Calculations on rutile TiO2 (+1.8% shear strain between [110] and [001]) with DFT (PBEsol) (remark: without LO-TO splitting) yield a maximum zone-center phonon frequency (no LO-TO splitting) of 797 cm⁻¹. In the lab, unstrained TiO2 (rutile, P42/mnm) shows a highest zone-centre phonon of 826 cm⁻¹ (Raman).

Calculations on TlGaPAs [Pmm2] (+1.5% biaxial strain in the (001) plane) with DFT (PBEsol) (remark: without LO-TO splitting) yield a maximum zone-center phonon frequency (no LO-TO splitting) of 301 cm⁻¹.